Computed values

Calculations on orthorhombic ordered Rb0.5Li0.5Ge (Imm2) with DFT-PBEsol (remark: doubtful) yield a hole mass (harmonic mean over directions) of 1.355 m_e.

Calculations on a nanosheet of ordered WS1.5Se0.5 (uniaxial strain of +3% parallel to the shortest primitive vector) with GFN1-xTB (tight binding) (remark: doubtful) yield a hole mass (harmonic mean over directions) of 1.151 m_e.

Calculations on cubic ordered Mg0.5Zn0.5Ga2O4 (F-43m) (+2.4% (110) biaxial strain, out-of-plane dimension fixed) with DFT-PBE yield a hole mass (harmonic mean over directions) of 2.157 m_e, an energy relative to the unstrained cell of 13.75 meV/atom and a mean in-plane stress, positive in tension of 8.411 GPa.

With GLLB-SC, we obtain for tetragonal ZrGeO4 (P-4m2) (remark: doubtful) a hole mass (harmonic mean over directions) of 1.783 m_e.

Calculations on wurtzite LiCl with DFT-r2SCAN yield a hole mass (harmonic mean over directions) of 1.360 m_e.

With DFT (LDA), we obtain for wurtzite AlP (P63mc) (-3.6% biaxial strain in the (11-20) plane) a hole mass (harmonic mean over directions) of 0.807 m_e, an energy relative to the unstrained cell of 27.95 meV/atom and a mean in-plane stress, positive in tension of -5.990 GPa.

Calculations on trigonal Sn3N4 (P31c) with mBJ (remark: doubtful) yield a hole mass (harmonic mean over directions) of 1.769 m_e.

With revPBE+D3(BJ), we obtain for monoclinic Sb2AsPO10 (C2) (remark: doubtful) a hole mass (harmonic mean over directions) of 2.779 m_e.

With DFT-PBE, we obtain for monoclinic Ca3Ti2SnO9 (Pm) (lattice parameters set to Pb3Ti2SnO9 values) (remark: doubtful) a hole mass (harmonic mean over directions) of 1.701 m_e.

With DFT (LDA), we obtain for monoclinic SnSSe (Cm) ((001) biaxial strain, ε = +1%) a hole mass (harmonic mean over directions) of 0.430 m_e.

With DFT-PBEsol, we obtain for monoclinic GaAlTe3 (Cm) (remark: doubtful: the gap is so narrow that the bands may be inverted) a hole mass (harmonic mean over directions) of 0.465 m_e.

Calculations on LiAgCl2 (R-3m) with PBE+D3 yield a hole mass (harmonic mean over directions) of 1.022 m_e.

With DFT-PBE, we obtain for tetragonal LuSi2TaO8 (I-4) a hole mass (harmonic mean over directions) of 1.536 m_e.

With DFT-PBE, we obtain for tetragonal LiInTe2 (I-42d) (lattice parameters set to LiGaTe2 values) a hole mass (harmonic mean over directions) of 0.335 m_e.

Calculations on orthorhombic GaAl2N3 (Immm) (uniaxial [100] strain of +1.6%) with PBEsol+D3(BJ) yield a hole mass (harmonic mean over directions) of 0.719 m_e.

Calculations on triclinic HfGeSi2O8 (P1) with DFT-PBE yield a hole mass (harmonic mean over directions) of 3.454 m_e and an energy relative to the C222 order of -95.34 meV/atom.

With SCAN, we obtain for monoclinic ordered Hf0.5Zr0.5S2 (Pc) a hole mass (harmonic mean over directions) of 0.523 m_e.

With DFT-PBEsol, we obtain for cubic K2SeBr6 (Fm-3m) (+2.25% (001) biaxial strain, out-of-plane dimension fixed) (remark: doubtful) a hole mass (harmonic mean over directions) of 1.018 m_e.

With PBE+D3(BJ), we obtain for trigonal ordered GaTe0.25Se0.75 (P3m1) a hole mass (harmonic mean over directions) of 0.150 m_e.

Calculations on orthorhombic TiSiO4 (Cmmm) with DFT (LDA) yield a hole mass (harmonic mean over directions) of 1.864 m_e.

Experiment gives CsPbBr3 (Pnma) a hole mass of 0.24 m_e (single crystal, angle-resolved photoelectron spectroscopy). With DFT (LDA), we obtain for cubic perovskite CsPbBr3 a hole mass (harmonic mean over directions) of 0.103 m_e.

With DFT-PBEsol, we obtain for monoclinic ordered GaP0.75As0.25 (Cm) a hole mass (harmonic mean over directions) of 0.175 m_e.

Calculations on monoclinic GeSi2N4 (Pm) ((001) biaxial strain, ε = +1.6%) with GFN1-xTB (tight binding) yield a hole mass (harmonic mean over directions) of 1.931 m_e, an energy relative to the unstrained cell of 5.035 meV/atom and a mean in-plane stress, positive in tension of 4.284 GPa.

Calculations on hexagonal ordered W0.25Mo0.75Te2 (P-6m2) (uniaxial [0001] strain of +1%) with rev-vdW-DF2 (remark: doubtful) yield a hole mass (harmonic mean over directions) of 0.639 m_e.

Calculations on hexagonal InAlO3 (P63/mmc) ((0001) biaxial strain, ε = +0.75%) with DFT-PBE yield a hole mass (harmonic mean over directions) of 1.442 m_e.

Calculations on rhombohedral ordered SnS1.75Se0.25 (R3m) with AM05 (remark: doubtful) yield a hole mass (harmonic mean over directions) of 0.990 m_e.

Calculations on Pb5Zr3Ti2O15 (R3m) with DFT (LDA) (remark: doubtful) yield a hole mass (harmonic mean over directions) of 0.745 m_e.

With vdW-DF-C09, we obtain for trigonal SnBi4Te7 (P-3m1) a hole mass (harmonic mean over directions) of 0.074 m_e.

Calculations on tetragonal Sr2AlTaO6 (P4/mmm) with DFT-PBE (remark: doubtful) yield a hole mass (harmonic mean over directions) of 1.388 m_e.

Calculations on hexagonal B2NP (P-6m2) with GFN1-xTB (tight binding) (remark: doubtful: it relaxed to a cell whose proportions differ from the given one's by over 8%) yield a hole mass (harmonic mean over directions) of 0.207 m_e.

Calculations on Ga3Al5N8 (Cm) (-1.5% biaxial strain in the (001) plane) with DFT-PBE yield a hole mass (harmonic mean over directions) of 0.652 m_e.

Calculations on Li2O (Pn-3m) with DFT-r2SCAN yield a hole mass (harmonic mean over directions) of 2.110 m_e.